Relaxed structures from a DFT study of interstitial Li in NbO2 (I41/a)

They can include metastable forms and reference structures, such as a clean host or a free molecule. Learned potentials proposed many of the starting structures, and made any amorphous part.

A periodic cell (LiNb32O64, charge +1), relaxed in HSE06:
97
Lattice="-6.8629 -6.8629 -2.9952 -6.8629 6.8629 -2.9952 0 0 -11.981" pbc="T T T"
O -12.168 0.237 -16.566
O -7.098 -5.046 -14.966
O -10.651 -1.655 -15.002
O -10.131 1.706 -14.971
O -7.045 1.716 -14.92
Nb -8.734 -1.659 -14.789
Nb -5.187 -1.57 -13.67
Nb -8.602 1.861 -13.647
Nb -5.134 4.956 -13.628
O -8.631 -3.207 -13.474
O -12.031 0.341 -13.49
O -5.18 0.325 -13.457
O -5.155 3.076 -13.506
O -8.608 3.78 -13.46
O -5.191 -3.581 -13.387
O -8.61 -0.153 -13.407
Nb -12.032 -1.567 -13.3
Nb -1.941 -1.8 -12.158
Nb -5.325 -5.149 -12.142
Nb -8.455 -1.694 -12.138
O -3.29 1.729 -12.052
O -7.245 -5.121 -12
O -6.555 -1.698 -11.956
O -3.804 -1.713 -11.981
Li -0.015 0.007 -11.963
O -9.987 1.736 -11.976
O -7.234 1.734 -11.992
O -6.526 5.164 -12.01
O -10.508 -1.704 -11.943
Nb -11.89 1.712 -11.79
Nb -5.325 1.708 -11.808
Nb -8.44 5.16 -11.818
O -1.635 -0.304 -10.613
Nb -1.798 1.635 -10.636
O -5.159 -3.779 -10.496
O -8.603 -3.076 -10.49
O -8.595 -0.317 -10.473
O -5.171 0.188 -10.512
O -5.158 3.263 -10.532
O -8.585 3.635 -10.531
O -12.039 0.187 -10.437
Nb -8.591 -4.985 -10.314
Nb -5.175 -1.868 -10.31
Nb -8.611 1.585 -10.31
Nb -5.037 1.726 -9.172
O -7.059 -5.129 -9.026
O -10.639 -1.702 -8.995
O -6.693 -1.722 -9.012
O -3.622 -1.68 -9.045
O -7.064 1.738 -8.958
O -3.119 1.718 -8.975
O -10.135 1.695 -8.927
O -6.699 5.144 -8.944
Nb -8.721 -1.71 -8.799
Nb -5.146 -1.569 -7.662
Nb -8.582 1.883 -7.661
Nb -5.166 5.001 -7.657
O -8.587 -0.172 -7.458
O -1.718 -0.171 -7.534
O -5.162 0.333 -7.499
O -5.154 3.092 -7.481
O -8.599 3.793 -7.475
O -5.172 -3.619 -7.441
O -8.6 -3.247 -7.44
O -12.121 0.322 -7.357
Nb -11.962 -1.617 -7.335
Nb -5.317 -5.145 -6.153
Nb -8.433 -1.694 -6.163
Nb -1.868 -1.697 -6.181
O -7.231 -5.149 -5.961
O -6.523 -1.718 -5.98
O -3.77 -1.72 -5.995
O -9.954 1.729 -5.989
O -7.203 1.714 -6.015
O -3.249 1.719 -6.028
O -6.512 5.138 -5.971
O -10.468 -1.714 -5.92
Nb -5.302 1.71 -5.833
Nb -11.816 1.816 -5.814
Nb -8.433 5.164 -5.829
Nb -1.726 1.582 -4.67
O -5.148 0.168 -4.566
O -8.566 3.596 -4.584
O -5.15 -3.764 -4.511
O -8.602 -3.062 -4.466
O -8.577 -0.31 -4.514
O -1.726 -0.326 -4.482
O -5.127 3.223 -4.496
Nb -8.622 -4.942 -4.342
Nb -5.156 -1.845 -4.324
Nb -8.57 1.585 -4.302
Nb -5.023 1.674 -3.182
O -6.712 -1.701 -3.052
O -3.626 -1.691 -3.002
O -3.105 1.67 -2.969
O -6.66 5.061 -3.003
O -1.592 -0.222 -1.407

A periodic cell (LiNb32O64, net moment 1 μB), relaxed in HSE06 with forces of up to 0.13 eV/Å left:
97
Lattice="-6.8629 -6.8629 -2.9952 -6.8629 6.8629 -2.9952 0 0 -11.981" pbc="T T T"
O -12.014 0.182 -16.464
O -7.038 -5.123 -15.037
O -10.613 -1.707 -14.993
O -10.105 1.717 -14.944
O -7.046 1.712 -14.947
Nb -8.716 -1.702 -14.795
Nb -5.146 -1.581 -13.667
Nb -8.576 1.864 -13.654
Nb -5.143 4.989 -13.649
O -12.02 0.324 -13.505
O -5.144 0.328 -13.472
O -5.142 3.071 -13.486
O -8.575 3.769 -13.48
O -5.136 -3.61 -13.443
O -8.551 -3.231 -13.443
O -8.552 -0.177 -13.436
Nb -11.995 -1.583 -13.304
Nb -5.288 -5.159 -12.158
Nb -1.855 -1.717 -12.171
Nb -8.423 -1.708 -12.145
O -7.194 -5.132 -11.982
O -6.508 -1.715 -11.969
O -3.767 -1.691 -11.967
O -9.965 1.693 -11.994
O -7.22 1.729 -11.971
O -3.245 1.707 -11.997
O -6.506 5.16 -12.013
O -10.46 -1.679 -11.927
Nb -11.878 1.67 -11.806
Nb -5.307 1.711 -11.832
Nb -8.417 5.163 -11.832
Nb -1.692 1.58 -10.679
O -5.17 3.277 -10.58
O -5.141 -3.807 -10.468
O -8.586 -3.094 -10.514
O -1.69 -0.319 -10.506
O -8.57 3.652 -10.502
O -8.465 -0.322 -10.367
O -12.028 0.162 -10.417
O -5.291 0.222 -10.409
Nb -8.568 -5.011 -10.32
Nb -5.12 -1.909 -10.334
Nb -8.646 1.641 -10.324
Nb -4.946 1.8 -9.165
O -3.584 -1.721 -9.056
Li -6.862 -0.007 -9.094
O -7.048 -5.158 -9.02
O -6.668 -1.818 -8.988
O -10.66 -1.741 -8.979
O -3.067 1.738 -9.009
O -7.064 1.809 -9.007
O -6.678 5.157 -8.969
O -10.142 1.717 -8.926
Nb -8.778 -1.8 -8.817
Nb -5.092 -1.63 -7.669
Nb -8.6 1.899 -7.655
Nb -5.158 5.012 -7.667
O -8.447 -0.225 -7.575
O -1.699 -0.162 -7.568
O -5.253 0.328 -7.619
O -5.155 -3.652 -7.487
O -12.037 0.318 -7.478
O -5.143 3.092 -7.476
O -8.585 3.799 -7.519
O -8.556 -3.279 -7.406
Nb -12.033 -1.582 -7.309
Nb -5.309 -5.161 -6.156
Nb -8.421 -1.711 -6.157
Nb -1.851 -1.671 -6.179
O -3.265 1.681 -6.058
O -7.219 -5.162 -5.973
O -10.481 -1.709 -5.988
O -6.507 -1.728 -6.015
O -3.763 -1.694 -5.998
O -9.957 1.69 -6.02
O -7.217 1.712 -6.018
O -6.532 5.131 -6.006
Nb -11.868 1.715 -5.818
Nb -5.302 1.705 -5.843
Nb -8.438 5.157 -5.831
Nb -1.73 1.582 -4.682
O -5.174 0.176 -4.551
O -5.151 -3.77 -4.507
O -8.584 -3.074 -4.5
O -8.582 -0.33 -4.513
O -1.706 -0.327 -4.484
O -5.178 3.229 -4.542
O -8.59 3.609 -4.544
Nb -8.583 -4.99 -4.339
Nb -5.15 -1.865 -4.335
Nb -8.579 1.579 -4.321
Nb -5.009 1.7 -3.192
O -6.68 -1.714 -3.041
O -3.62 -1.719 -3.046
O -3.112 1.704 -2.995
O -6.688 5.122 -2.949
O -1.713 -0.185 -1.525

A periodic cell (LiNb32O64, net moment 1 μB), relaxed in HSE06 with forces of up to 0.15 eV/Å left:
97
Lattice="-6.8629 -6.8629 -2.9952 -6.8629 6.8629 -2.9952 0 0 -11.981" pbc="T T T"
O -12.028 0.206 -16.456
O -7.061 -5.104 -15.041
O -10.623 -1.702 -15.009
O -7.054 1.768 -14.973
O -10.115 1.74 -14.936
Nb -8.723 -1.707 -14.799
Nb -5.16 -1.552 -13.674
Nb -5.147 5.017 -13.666
Nb -8.583 1.889 -13.644
O -8.562 -0.185 -13.463
O -12.001 0.343 -13.509
O -5.159 0.354 -13.504
O -5.138 3.103 -13.504
O -8.589 3.807 -13.509
O -5.157 -3.589 -13.448
O -8.581 -3.242 -13.436
Nb -12.005 -1.55 -13.329
Nb -5.297 -5.13 -12.159
Nb -1.859 -1.681 -12.194
Nb -8.439 -1.704 -12.142
O -7.205 -5.117 -11.973
O -10.485 -1.683 -11.969
O -6.525 -1.712 -11.977
O -3.767 -1.675 -12.002
O -9.951 1.729 -12.007
O -7.195 1.74 -12.017
O -3.247 1.731 -12.039
O -6.509 5.171 -12.011
Nb -11.88 1.736 -11.813
Nb -5.291 1.737 -11.825
Nb -8.418 5.169 -11.844
Nb -1.72 1.599 -10.678
O -8.564 3.623 -10.59
O -5.118 -3.745 -10.508
O -8.547 -0.274 -10.539
O -1.706 -0.303 -10.497
O -5.152 0.214 -10.524
O -5.136 3.27 -10.546
O -8.692 -3.034 -10.394
Nb -5.121 -1.849 -10.353
O -12.033 0.205 -10.447
Nb -8.554 -5.024 -10.307
Nb -8.578 1.638 -10.318
Nb -4.997 1.743 -9.178
O -6.977 -5.107 -9.064
O -6.663 -1.688 -9.07
O -3.606 -1.679 -9.037
O -10.604 -1.588 -8.997
O -10.125 1.744 -8.977
O -3.103 1.729 -8.986
O -6.679 5.104 -9
O -7.035 1.79 -8.945
Nb -8.631 -1.547 -8.836
Nb -5.134 -1.576 -7.693
Nb -8.6 1.894 -7.684
Nb -5.162 5.074 -7.698
O -8.71 -3.142 -7.586
O -5.153 -3.586 -7.459
O -1.707 -0.204 -7.503
O -5.183 0.332 -7.5
O -12.031 0.364 -7.501
O -8.605 3.805 -7.479
O -8.577 -0.102 -7.381
O -5.055 3.141 -7.424
Nb -12.028 -1.528 -7.326
Nb -5.306 -5.119 -6.167
Nb -8.434 -1.685 -6.167
Nb -1.877 -1.724 -6.183
O -7.218 -5.099 -6.015
O -10.497 -1.677 -5.989
O -6.535 -1.714 -6.006
O -3.783 -1.718 -6.018
O -3.279 1.671 -6.018
O -9.987 1.758 -6.001
O -7.242 1.773 -6
Li -3.539 3.47 -5.972
O -6.52 5.164 -6.009
Nb -5.364 1.669 -5.854
Nb -8.433 5.177 -5.864
Nb -11.882 1.743 -5.817
Nb -1.685 1.595 -4.713
O -1.694 -0.361 -4.574
O -5.042 3.261 -4.608
O -5.151 -3.761 -4.519
O -8.599 -3.069 -4.539
O -8.584 -0.311 -4.499
O -5.185 0.18 -4.526
O -8.595 3.649 -4.548
Nb -8.591 -4.979 -4.354
Nb -5.156 -1.856 -4.338
Nb -8.604 1.6 -4.317
Nb -5.005 1.733 -3.193
O -6.692 -1.727 -3.05
O -3.635 -1.687 -3.04
O -3.102 1.715 -3.043
O -6.688 5.145 -2.98
O -1.707 -0.153 -1.572

A periodic cell (LiNb32O64, charge +1), relaxed in DD-RSH-CAM with forces of up to 0.11 eV/Å left:
97
Lattice="-6.8629 -6.8629 -2.9952 -6.8629 6.8629 -2.9952 0 0 -11.981" pbc="T T T"
O -12.163 0.249 -16.566
O -7.106 -5.062 -14.969
O -10.649 -1.657 -15.002
O -10.125 1.711 -14.969
O -7.047 1.713 -14.917
Nb -8.731 -1.657 -14.79
Nb -5.189 -1.574 -13.669
Nb -8.598 1.855 -13.644
Nb -5.135 4.956 -13.623
O -8.63 -3.203 -13.479
O -12.03 0.337 -13.49
O -5.18 0.318 -13.458
O -5.158 3.083 -13.511
O -8.604 3.774 -13.461
O -5.199 -3.585 -13.386
O -8.612 -0.157 -13.402
Nb -12.034 -1.568 -13.303
Nb -1.942 -1.802 -12.156
Nb -5.32 -5.146 -12.14
Nb -8.46 -1.696 -12.137
O -3.286 1.732 -12.062
O -7.242 -5.124 -12.004
O -6.563 -1.698 -11.955
O -3.8 -1.719 -11.984
Li -0.015 0.007 -11.962
O -9.991 1.737 -11.974
O -7.226 1.732 -11.991
O -6.533 5.168 -12.011
O -10.515 -1.706 -11.939
Nb -11.891 1.714 -11.792
Nb -5.316 1.708 -11.808
Nb -8.446 5.156 -11.817
O -1.643 -0.298 -10.623
Nb -1.8 1.635 -10.633
O -5.162 -3.773 -10.496
O -8.602 -3.083 -10.488
O -8.598 -0.313 -10.472
O -5.17 0.191 -10.514
O -5.161 3.259 -10.532
O -8.583 3.638 -10.531
O -12.037 0.194 -10.435
Nb -8.59 -4.99 -10.317
Nb -5.178 -1.863 -10.311
Nb -8.608 1.584 -10.312
Nb -5.039 1.727 -9.171
O -7.063 -5.131 -9.029
O -10.636 -1.703 -8.994
O -6.691 -1.72 -9.014
O -3.629 -1.683 -9.046
O -7.066 1.736 -8.956
O -3.122 1.719 -8.975
O -10.128 1.699 -8.926
O -6.695 5.146 -8.942
Nb -8.719 -1.711 -8.8
Nb -5.149 -1.568 -7.659
Nb -8.579 1.879 -7.66
Nb -5.168 5.006 -7.654
O -8.588 -0.176 -7.456
O -1.72 -0.179 -7.535
O -5.16 0.329 -7.499
O -5.155 3.099 -7.483
O -8.596 3.787 -7.476
O -5.174 -3.623 -7.441
O -8.597 -3.243 -7.44
Nb -11.96 -1.617 -7.337
O -12.112 0.315 -7.347
Nb -5.311 -5.14 -6.155
Nb -8.441 -1.693 -6.163
Nb -1.866 -1.698 -6.179
O -7.224 -5.152 -5.96
O -6.531 -1.717 -5.981
O -3.766 -1.722 -5.997
O -9.958 1.734 -5.986
O -7.194 1.714 -6.016
O -3.242 1.722 -6.032
O -6.516 5.14 -5.968
O -10.472 -1.716 -5.91
Nb -5.297 1.712 -5.833
Nb -11.815 1.818 -5.816
Nb -8.438 5.161 -5.831
Nb -1.724 1.583 -4.668
O -5.146 0.173 -4.57
O -8.559 3.6 -4.585
O -5.154 -3.759 -4.511
O -8.599 -3.069 -4.461
O -8.578 -0.304 -4.513
O -1.727 -0.322 -4.482
O -5.128 3.219 -4.49
Nb -8.622 -4.943 -4.348
Nb -5.159 -1.839 -4.327
Nb -8.568 1.589 -4.302
Nb -5.026 1.672 -3.181
O -6.71 -1.698 -3.054
O -3.632 -1.696 -3.004
O -3.108 1.672 -2.969
O -6.652 5.076 -3
O -1.597 -0.234 -1.407

A periodic cell (LiNb32O64, net moment 1 μB), relaxed in DD-RSH-CAM with forces of up to 0.13 eV/Å left:
97
Lattice="-6.8629 -6.8629 -2.9952 -6.8629 6.8629 -2.9952 0 0 -11.981" pbc="T T T"
O -12.012 0.188 -16.46
O -7.043 -5.126 -15.042
O -10.606 -1.708 -14.993
O -10.099 1.72 -14.94
O -7.053 1.715 -14.946
Nb -8.712 -1.702 -14.798
Nb -5.147 -1.582 -13.663
Nb -8.575 1.861 -13.651
Nb -5.144 4.993 -13.646
O -12.013 0.321 -13.502
O -5.144 0.324 -13.467
O -5.141 3.077 -13.483
O -8.577 3.765 -13.478
O -5.137 -3.614 -13.44
O -8.548 -3.226 -13.445
O -8.555 -0.183 -13.436
Nb -11.992 -1.583 -13.307
Nb -5.284 -5.16 -12.157
Nb -1.849 -1.719 -12.171
Nb -8.426 -1.713 -12.144
O -7.186 -5.136 -11.98
O -6.509 -1.712 -11.966
O -3.76 -1.697 -11.963
O -9.967 1.694 -11.992
O -7.215 1.726 -11.969
O -3.237 1.705 -11.995
O -6.512 5.162 -12.008
O -10.462 -1.685 -11.922
Nb -11.88 1.67 -11.802
Nb -5.301 1.713 -11.827
Nb -8.422 5.164 -11.831
Nb -1.687 1.581 -10.676
O -5.171 3.277 -10.582
O -5.144 -3.802 -10.459
O -8.576 -3.096 -10.506
O -1.691 -0.315 -10.504
O -8.567 3.654 -10.503
O -8.466 -0.32 -10.363
O -12.032 0.163 -10.42
O -5.284 0.228 -10.405
Nb -8.563 -5.017 -10.314
Nb -5.119 -1.91 -10.338
Nb -8.65 1.642 -10.324
Nb -4.943 1.806 -9.161
O -3.587 -1.72 -9.061
Li -6.861 -0.007 -9.105
O -7.051 -5.163 -9.015
O -6.656 -1.803 -8.991
O -10.661 -1.744 -8.978
O -3.067 1.743 -9.01
O -7.071 1.795 -9.004
O -6.675 5.162 -8.975
O -10.143 1.718 -8.92
Nb -8.784 -1.804 -8.82
Nb -5.089 -1.629 -7.665
Nb -8.6 1.897 -7.655
Nb -5.164 5.018 -7.673
O -8.456 -0.233 -7.577
O -1.695 -0.164 -7.565
O -5.247 0.322 -7.622
O -5.158 -3.65 -7.486
O -12.037 0.313 -7.482
O -5.152 3.095 -7.482
O -8.582 3.796 -7.529
O -8.554 -3.279 -7.406
Nb -12.039 -1.581 -7.312
Nb -5.303 -5.162 -6.157
Nb -8.427 -1.714 -6.161
Nb -1.849 -1.671 -6.181
O -3.263 1.687 -6.062
O -7.214 -5.163 -5.978
O -10.49 -1.71 -5.99
O -6.512 -1.726 -6.017
O -3.762 -1.695 -5.999
O -9.965 1.697 -6.023
O -7.215 1.71 -6.021
O -6.54 5.135 -6.007
Nb -11.874 1.717 -5.818
Nb -5.299 1.711 -5.843
Nb -8.442 5.156 -5.832
Nb -1.732 1.581 -4.679
O -5.17 0.182 -4.551
O -5.151 -3.765 -4.508
O -8.585 -3.08 -4.502
O -8.583 -0.326 -4.518
O -1.713 -0.324 -4.486
O -5.179 3.225 -4.541
O -8.588 3.613 -4.547
Nb -8.582 -4.995 -4.341
Nb -5.152 -1.862 -4.337
Nb -8.579 1.58 -4.326
Nb -5.014 1.7 -3.189
O -6.673 -1.716 -3.041
O -3.627 -1.721 -3.048
O -3.12 1.707 -2.996
O -6.684 5.124 -2.944
O -1.714 -0.191 -1.53

A periodic cell (LiNb32O64, net moment 1 μB), relaxed in DD-RSH-CAM with forces of up to 0.13 eV/Å left:
97
Lattice="-6.8629 -6.8629 -2.9952 -6.8629 6.8629 -2.9952 0 0 -11.981" pbc="T T T"
O -12.023 0.211 -16.456
O -7.063 -5.108 -15.044
O -10.619 -1.707 -15.01
O -7.061 1.763 -14.969
O -10.107 1.745 -14.933
Nb -8.724 -1.705 -14.799
Nb -5.16 -1.555 -13.677
Nb -5.149 5.02 -13.667
Nb -8.584 1.887 -13.638
O -8.568 -0.188 -13.46
O -11.997 0.337 -13.51
O -5.157 0.349 -13.504
O -5.144 3.108 -13.508
O -8.586 3.801 -13.508
O -5.161 -3.592 -13.444
O -8.576 -3.237 -13.435
Nb -12.004 -1.552 -13.326
Nb -5.294 -5.13 -12.16
Nb -1.856 -1.685 -12.194
Nb -8.443 -1.702 -12.143
O -7.197 -5.124 -11.978
O -10.488 -1.69 -11.965
O -6.53 -1.708 -11.978
O -3.761 -1.68 -12.003
O -9.957 1.733 -12.005
O -7.191 1.736 -12.017
O -3.245 1.737 -12.043
O -6.516 5.176 -12.01
Nb -11.887 1.736 -11.816
Nb -5.289 1.737 -11.828
Nb -8.422 5.168 -11.845
Nb -1.72 1.603 -10.683
O -5.143 3.267 -10.55
O -8.56 3.629 -10.594
O -5.124 -3.74 -10.51
O -8.555 -0.269 -10.537
O -1.71 -0.297 -10.501
O -5.148 0.22 -10.529
O -8.681 -3.038 -10.395
Nb -5.122 -1.846 -10.357
O -12.025 0.21 -10.442
Nb -8.552 -5.026 -10.315
Nb -8.579 1.642 -10.322
Nb -5 1.745 -9.18
O -6.983 -5.115 -9.069
O -6.657 -1.68 -9.075
O -3.613 -1.683 -9.04
O -10.601 -1.604 -8.994
O -3.111 1.734 -8.992
O -10.118 1.75 -8.973
O -6.675 5.109 -8.999
O -7.041 1.784 -8.943
Nb -8.624 -1.55 -8.841
Nb -5.133 -1.579 -7.691
Nb -8.598 1.889 -7.679
Nb -5.162 5.079 -7.698
O -8.697 -3.135 -7.589
O -5.161 -3.59 -7.457
O -1.714 -0.209 -7.501
O -5.175 0.328 -7.5
O -12.025 0.36 -7.497
O -8.6 3.8 -7.479
O -8.587 -0.11 -7.382
O -5.058 3.147 -7.425
Nb -12.027 -1.527 -7.325
Nb -5.301 -5.116 -6.164
Nb -8.437 -1.683 -6.165
Nb -1.876 -1.726 -6.177
O -7.209 -5.106 -6.012
O -10.501 -1.683 -5.987
O -6.542 -1.707 -6.002
O -3.779 -1.726 -6.02
O -3.269 1.691 -6.017
O -9.992 1.763 -5.996
O -7.234 1.767 -6.001
Li -3.546 3.472 -5.971
O -6.523 5.169 -6.008
Nb -5.359 1.669 -5.854
Nb -8.434 5.174 -5.864
Nb -11.882 1.745 -5.816
Nb -1.684 1.596 -4.704
O -1.7 -0.361 -4.574
O -5.046 3.255 -4.606
O -8.59 3.651 -4.55
O -5.155 -3.756 -4.52
O -8.594 -3.076 -4.537
O -8.587 -0.304 -4.496
O -5.176 0.181 -4.533
Nb -8.59 -4.984 -4.352
Nb -5.158 -1.852 -4.334
Nb -8.605 1.602 -4.319
Nb -5.009 1.733 -3.196
O -6.69 -1.721 -3.05
O -3.638 -1.693 -3.04
O -3.112 1.721 -3.04
O -6.684 5.149 -2.978
O -1.711 -0.16 -1.573

A periodic cell (LiNb32O64, charge +1), relaxed in HSE06:
97
Lattice="-6.8629 -6.8629 -2.9952 -6.8629 6.8629 -2.9952 0 0 -11.981" pbc="T T T"
O -12.023 0.187 -16.449
O -7.051 -5.121 -15.038
O -10.624 -1.701 -14.981
O -10.119 1.724 -14.935
O -7.062 1.729 -14.94
Nb -8.726 -1.7 -14.787
Nb -5.159 -1.567 -13.655
Nb -8.591 1.877 -13.648
Nb -5.149 4.994 -13.641
O -12.024 0.331 -13.49
O -5.16 0.339 -13.463
O -5.154 3.081 -13.468
O -8.597 3.784 -13.47
O -5.142 -3.605 -13.439
O -8.571 -3.228 -13.426
O -8.576 -0.173 -13.436
Nb -12.007 -1.569 -13.301
Nb -5.302 -5.153 -12.156
Nb -1.866 -1.706 -12.162
Nb -8.434 -1.7 -12.141
O -7.207 -5.13 -11.967
O -6.518 -1.705 -11.954
O -3.785 -1.675 -11.953
O -9.979 1.706 -11.99
O -7.238 1.74 -11.967
O -3.258 1.714 -11.987
O -6.522 5.17 -11.999
O -10.475 -1.677 -11.92
Nb -11.898 1.676 -11.788
Nb -5.32 1.714 -11.82
Nb -8.424 5.17 -11.827
Nb -1.701 1.588 -10.673
O -5.175 3.286 -10.578
O -5.147 -3.792 -10.458
O -8.6 -3.086 -10.501
O -1.71 -0.309 -10.483
O -8.611 3.652 -10.502
O -8.489 -0.307 -10.358
O -12.028 0.168 -10.413
O -5.296 0.234 -10.393
Nb -8.576 -5.002 -10.307
Nb -5.13 -1.91 -10.332
Nb -8.658 1.636 -10.328
Nb -4.95 1.817 -9.162
O -3.605 -1.7 -9.051
O -7.055 -5.144 -9.011
O -6.661 -1.802 -8.981
O -10.669 -1.728 -8.975
Li -6.876 0.006 -9.004
O -3.085 1.741 -8.997
O -7.094 1.815 -8.993
O -6.698 5.157 -8.962
O -10.149 1.712 -8.92
Nb -8.803 -1.802 -8.808
Nb -5.176 5.016 -7.665
Nb -5.097 -1.621 -7.645
O -8.46 -0.22 -7.577
O -1.727 -0.154 -7.557
O -5.263 0.321 -7.614
Nb -8.622 1.922 -7.641
O -5.143 -3.639 -7.471
O -12.043 0.322 -7.488
O -5.154 3.1 -7.47
O -8.607 3.804 -7.512
O -8.577 -3.272 -7.395
Nb -12.053 -1.574 -7.298
Nb -8.434 -1.701 -6.151
Nb -1.857 -1.663 -6.183
Nb -5.33 -5.156 -6.144
O -3.278 1.691 -6.052
O -7.232 -5.156 -5.973
O -10.496 -1.701 -5.984
O -6.516 -1.725 -6.005
O -3.775 -1.693 -5.984
O -9.969 1.689 -6.018
O -7.236 1.718 -6.017
O -6.547 5.143 -6.005
Nb -11.886 1.72 -5.81
Nb -5.32 1.713 -5.831
Nb -8.452 5.167 -5.816
Nb -1.747 1.582 -4.671
O -5.157 -3.77 -4.502
O -8.599 -3.068 -4.503
O -8.594 -0.326 -4.508
O -1.729 -0.318 -4.483
O -5.177 0.186 -4.535
O -5.182 3.241 -4.545
O -8.613 3.619 -4.532
Nb -8.604 -4.982 -4.331
Nb -5.161 -1.863 -4.324
Nb -8.594 1.581 -4.316
Nb -5.027 1.712 -3.184
O -6.692 -1.714 -3.032
O -3.636 -1.71 -3.037
O -3.128 1.715 -2.992
O -6.702 5.134 -2.934
O -1.732 -0.174 -1.523

A periodic cell (LiNb32O64, charge +1), relaxed in DD-RSH-CAM:
97
Lattice="-6.8629 -6.8629 -2.9952 -6.8629 6.8629 -2.9952 0 0 -11.981" pbc="T T T"
O -12.022 0.192 -16.446
O -7.055 -5.122 -15.04
O -10.62 -1.703 -14.979
O -10.113 1.725 -14.931
O -7.066 1.727 -14.939
Nb -8.725 -1.701 -14.791
Nb -5.159 -1.569 -13.653
Nb -8.589 1.872 -13.646
Nb -5.153 4.999 -13.638
O -12.022 0.325 -13.489
O -5.158 0.335 -13.463
O -5.156 3.087 -13.467
O -8.595 3.777 -13.473
O -5.145 -3.609 -13.438
O -8.568 -3.224 -13.426
O -8.577 -0.181 -13.435
Nb -12.01 -1.572 -13.302
Nb -5.297 -5.153 -12.155
Nb -1.863 -1.707 -12.16
Nb -8.439 -1.704 -12.141
O -7.2 -5.131 -11.967
O -6.525 -1.702 -11.954
O -3.781 -1.679 -11.953
O -9.981 1.707 -11.989
O -7.234 1.738 -11.964
O -3.251 1.718 -11.99
O -6.531 5.17 -11.999
O -10.481 -1.681 -11.919
Nb -11.899 1.675 -11.79
Nb -5.315 1.718 -11.823
Nb -8.432 5.169 -11.828
Nb -1.699 1.589 -10.672
O -5.18 3.282 -10.579
O -5.149 -3.785 -10.455
O -8.597 -3.091 -10.5
O -1.711 -0.304 -10.484
O -8.61 3.657 -10.497
O -8.497 -0.301 -10.35
O -12.026 0.171 -10.409
O -5.292 0.245 -10.393
Nb -8.574 -5.007 -10.307
Nb -5.131 -1.91 -10.337
Nb -8.659 1.638 -10.33
Nb -4.95 1.819 -9.159
O -3.61 -1.703 -9.059
O -7.057 -5.147 -9.014
O -6.654 -1.788 -8.984
O -10.665 -1.732 -8.972
Li -6.876 0.006 -9.006
O -3.089 1.746 -8.999
O -7.101 1.801 -8.99
O -6.696 5.16 -8.959
O -10.144 1.716 -8.912
Nb -8.804 -1.804 -8.811
Nb -5.179 5.021 -7.664
Nb -5.097 -1.622 -7.643
O -8.465 -0.231 -7.577
O -1.729 -0.158 -7.561
O -5.255 0.316 -7.622
Nb -8.621 1.921 -7.636
O -5.144 -3.643 -7.476
O -12.043 0.317 -7.487
O -5.158 3.105 -7.472
O -8.605 3.798 -7.515
O -8.573 -3.268 -7.393
Nb -12.054 -1.575 -7.3
Nb -1.856 -1.662 -6.181
Nb -5.321 -5.154 -6.144
Nb -8.438 -1.705 -6.149
O -3.272 1.696 -6.052
O -7.223 -5.157 -5.972
O -10.503 -1.704 -5.982
O -6.52 -1.723 -6.008
O -3.773 -1.693 -5.984
O -9.972 1.693 -6.018
O -7.23 1.716 -6.017
O -6.554 5.145 -6.004
Nb -11.889 1.721 -5.811
Nb -5.315 1.717 -5.83
Nb -8.457 5.167 -5.816
Nb -1.744 1.585 -4.67
O -5.158 -3.762 -4.5
O -8.598 -3.074 -4.504
O -8.595 -0.321 -4.508
O -1.731 -0.312 -4.484
O -5.176 0.194 -4.537
O -5.185 3.237 -4.545
O -8.61 3.623 -4.533
Nb -8.601 -4.987 -4.334
Nb -5.163 -1.858 -4.326
Nb -8.594 1.582 -4.318
Nb -5.028 1.714 -3.181
O -6.687 -1.713 -3.034
O -3.642 -1.711 -3.041
O -3.132 1.717 -2.995
O -6.699 5.135 -2.933
O -1.733 -0.178 -1.525
